Simulation summary

magnesium copper manganese oxide (MgCuMn4O8) (F-43m, cubic) / CHGNet 0.3.0 (machine-learned potential) (remark: without LO-TO splitting) / top optical phonon 531 cm⁻¹
PbGeO2 (Cmc2_1, orthorhombic) / MACE-MPA-0 (machine-learned potential) (remark: without LO-TO splitting) / top optical phonon 526 cm⁻¹
Ti (P6/mmm), at 8 GPa / MEAM (force field) (remark: without LO-TO splitting) / top optical phonon 278 cm⁻¹
LaSc (P4/mmm) / PET-OMat-S (machine-learned potential) (remark: without LO-TO splitting) / top optical phonon 154 cm⁻¹
fluorite-type Al2Cu (Fm-3m, cubic), -3% (001) biaxial strain, out-of-plane dimension fixed / PET-OMAD-S (machine-learned potential) (remark: without LO-TO splitting) / top optical phonon 330 cm⁻¹
cubic BaF2 (Fm-3m), -1% biaxial strain in the (110) plane / MACE-MPA-0 (machine-learned potential) (remark: without LO-TO splitting) / top optical phonon 247 cm⁻¹ [measured: unstrained BaF2 (fluorite, Fm-3m): highest zone-centre phonon = 240.9 cm⁻¹ (single crystal, 300 K, Raman spectroscopy)]
ilmenite sodium antimonate, (0001) in-plane biaxial strain of +0.5% / GGA-PBEsol (remark: without LO-TO splitting) / top optical phonon 635 cm⁻¹
beta-GaS (P63/mmc), -2.25% biaxial strain in the (0001) plane / DFT-LDA (remark: without LO-TO splitting) / top optical phonon 384 cm⁻¹ [measured: unstrained GaS (hexagonal layered, P63/mmc): highest zone-centre phonon = 360 cm⁻¹ (300 K, Raman spectroscopy)]